- Hg2Nb2O7 (space group Fd-3m): r2SCANh calculated E_g 1.87 eV; vs experiment: band gap 1.8 eV
- monoclinic Ba2BiNbO6 (space group C2/m): DD-r2SCANH with spin-orbit coupling calculated E_g 3.13 eV; vs experiment: Ba2BiNbO6 (double perovskite, R-3): band gap 2.8 eV (film, 300 K, UV-vis-NIR absorption)
- monoclinic Ag2MgMnO4 (space group P2/m): r²SCAN calculated E_g 0.94 eV
- orthorhombic Sr2Pd3As3 (space group Immm): r²SCAN calculated E_g 0.00 eV
- trigonal MnCoGa (space group P3m1): r²SCAN calculated E_g 0.00 eV
- Tl5SbO5 (space group Cmc21): HSE06 calculated E_g 2.06 eV
- monoclinic SrCaFeTaO6 (space group P2_1): HSE06 calculated E_g 3.67 eV
- orthorhombic LaPt2Si (space group Cmcm): r²SCAN calculated E_g 0.00 eV
- double perovskite Sr2CaMoO6: HSE06 calculated E_g 3.79 eV; vs experiment: optical gap 2.7 eV (at room temperature, from the onset of optical absorption)
- cubic MgTe (space group F-43m): G0W0 with spin-orbit coupling calculated E_g 3.87 eV; vs experiment: band gap 3.5 eV (quoted in the Experimental column of Table 1)
- ullmannite-type IrSbSe: DD-r2SCANH with spin-orbit coupling calculated E_g 1.70 eV
- orthorhombic Mg3V2O8 (space group Cmce): r²SCAN calculated E_g 3.70 eV; vs experiment: optical gap 3.85 eV (fundamental absorption boundary, optical absorption)